Simulation summary

r2SCAN+U+rVV10 gives post-perovskite manganese(III) oxide a formation energy per atom of -1.93 eV per atom. Experiment gives Mn2O3 (phase not stated) a formation enthalpy of -971.6 kJ/mol, or -2.014 eV/atom (298 K).
r2SCAN+rVV10 predicts that C28P20S9 [P3] (no spin) has a density of 2.30 g cm⁻³, an energy of cohesion of 5.52 eV per atom and a DOS at EF of 0.004 per eV per atom.
PBEsol, at 300 K with vibrations gives KLiMg₂H₆ [No. 162] a V(300 K) from PBEsol including phonons of 14.66 A^3/atom.
DFT (r2SCAN) predicts that Li₄BeZnGe₂ [No. 187] has a formation energy per atom of -0.33 eV per atom.
hybrid DFT (HSE06) predicts that CsAgF₂ [No. 152] has a theoretical smallest valence-to-conduction band separation at the same k-point of 3.59 eV.
DFT (r2SCAN) predicts that VCrGeC [No. 186] has a magnetic moment per atom of 0.00 μB/atom.
DFT (r2SCAN) predicts that GdU₂O₅F [No. 164] has a cell volume per atom of 13.7 A^3/atom.
PBE0 predicts that BaPb2F6 [Immm] has a theoretical band gap of 6.58 eV.
DFT-PBEsol gives Lu2ThS4 [P2/m] a thermal pressure coefficient at 300 K (PBEsol) of 1.90 MPa/K.
DFT (r2SCAN) predicts that Rb₂MnAs₂ [No. 72] (remark: the magnetic order is undecided) has a largest local moment of 3.42 μB, a volume magnetization μ0M of 0.21 T, a Fermi-level spin polarization magnitude of 100 % and an energy by which FM order is favored over the best competing order of 3 meV per magnetic atom.
hybrid DFT (HSE06) gives LaB3O6 [P21] a theoretical smallest valence-to-conduction band separation at the same k-point of 7.22 eV, a density of 5.02 g cm⁻³ and an energy relative to competing phases of 10 meV atom⁻¹. Measurements on LaB3O6 (C2/c) find a density of 4.2 g/cm³ (single crystal, X-ray density, X-ray diffraction).
a learned potential, on a structure that the potential relaxed and DFT didn't predicts that Li₁₄Si₃O₁₃ [No. 5] has a volume of the MLFF-optimized structure without DFT optimization of 9.09 A^3/atom, an energy of formation ΔEf from a machine-learned interatomic potential at the geometry optimized with that potential rather than DFT of -2.577 eV per atom and a machine-learned force field energy above the hull of competing phases (MLFF-optimised geometry, not optimised by DFT) of 46 meV atom⁻¹.
r2SCAN+rVV10 predicts that KZn4As3 [R-3m] has a formation energy per atom of -0.37 eV per atom.
DFT-PBE gives K3VOS3 [Cmc21] a magnetic moment per atom of 0.00 μB/atom.
DFT-PBE predicts that V3O2N2H [P-6m2] has a modulus of elasticity in shear of 129 GPa and a modulus of elasticity of 336 GPa.
r2SCAN+U predicts that Na₂CrTcO₆ [No. 14] has a largest local moment of 2.09 μB, a volume magnetization μ0M of 0.00 T, a Fermi-level spin polarization magnitude of 0.0 % and an energy by which FM order is favored over the best competing order of -137 meV per magnetic atom.
DFT (r2SCAN) predicts that FeCo2P [I-4] has a formation energy per atom of -0.30 eV per atom.
DFT (r2SCAN) predicts that Sc₄Hf₃Os₅ [No. 156] has a magnetic moment per atom of 0.00 μB/atom.
DFT (r2SCAN) predicts that LuMnSi [No. 129] has a formation energy per atom of -0.64 eV per atom.
DFT (r2SCAN) gives Cs₂LiInF₆ [No. 186] a formation energy per atom of -3.01 eV per atom.
hybrid DFT (HSE06) predicts that HfAuAl [No. 216] has a theoretical band gap of 0.94 eV.
DFT (r2SCAN) gives NaEu₂Cl₆ [No. 147] a formation energy per atom of -2.52 eV per atom.
r2SCAN+D4 gives CuBr (copper(I) bromide) [No. 221] a cell volume per atom of 18.8 A^3/atom. As measured, CuBr (F-43m) has a volume of 23.09 Å³/atom (diffraction).
DFT (r2SCAN) gives PdPtSe₂ [No. 84] a density of 9.52 g cm⁻³, an energy relative to competing phases of 6 meV atom⁻¹ and an energy of cohesion of 4.10 eV per atom.